N5 Sc4 Zr1 (I4/m, #87), +0.5% biaxial strain in the (100) plane | r²SCAN | volume 12 A^3/atom
Br1 Ga1 S1 (Amm2, #38) | rev-vdW-DF2 | volume 28 A^3/atom
Rb2MnI6 (Fm-3m) | SevenNet-l3i5 (machine-learned potential) | volume 41 A^3/atom
Cu6 O8 Sn1 (Fm-3m, #225), at 1.5 GPa | GGA-PBEsol | volume 13 A^3/atom
As5 Ga3 In3 P1 (R3, #146) | GGA-PBEsol | volume 25 A^3/atom
Ga1 Si1 Zr4 (I422, #97), at 6 GPa | HSE12 | volume 19 A^3/atom
Cd1 Co1 Ni2 (P4/mmm, #123) | r²SCAN | volume 13 A^3/atom
C2 Sc1 (C2/c, #15) | GGA-PBEsol | volume 11 A^3/atom
Al1 B1 N2 (P3m1, #156) | PET-OMat-S (machine-learned potential) | volume 8 A^3/atom
Al6 Ir5 Pt1 (Cmmm, #65) | GGA-PBEsol | volume 14 A^3/atom
Cs2RhF6 (P-3m1) | SevenNet-l3i5 (machine-learned potential) | volume 20 A^3/atom
Hf1 S2 Te2 W1 (P-3m1, #164), at 4.5 GPa | r²SCAN+D3(BJ) | volume 21 A^3/atom
P2 Pt1 U1 (P4/nmm, #129) | r²SCAN (remark: doubtful) | volume 17 A^3/atom
C13H11Br2N2Sb (Cm) | r²SCAN (remark: doubtful: two programs disagree under PBEsol) | volume 13 A^3/atom [measured: volume = 12.23 Å³/atom (120 K, diffraction)]
Al1 F6 Ir1 (R-3, #148) | r²SCAN | volume 11 A^3/atom
kyanite (Al2SiO5), +3% uniaxial strain along [010] | r²SCAN | volume 9 A^3/atom [measured: unstrained Al2SiO5 (P-1): volume = 9.19 Å³/atom (diffraction)]
Fe3 Ru1 Ta4 (P4/mmm, #123) | r²SCAN | volume 15 A^3/atom
C9H6FNO3S (P-1, #2) | rVV10 | volume 10 A^3/atom [measured: volume = 11.53 Å³/atom (298 K, diffraction)]
Mo1 S6 Sr3 (C2/m, #12) | r²SCAN | volume 26 A^3/atom
B19 MoRh (Pmma, #51), +2% biaxial strain in the (100) plane | GGA-PBEsol | volume 15 A^3/atom
Co4 Ir1 Ni2 (R3m, #160), -3% biaxial strain in the (0001) plane | r²SCAN | volume 11 A^3/atom
Hf4 Ni1 Pd7 Zn4 (P-43m, #215) | GGA-PBEsol | volume 15 A^3/atom
V6MnCo (Cmmm), at 5 GPa | HISS | volume 12 A^3/atom
Ni2Si (Pnma), -2.25% biaxial strain in the (100) plane | GGA-PBEsol | volume 10 A^3/atom [measured: unstrained Ni2Si (Pnma): volume = 10.92 Å³/atom (diffraction)]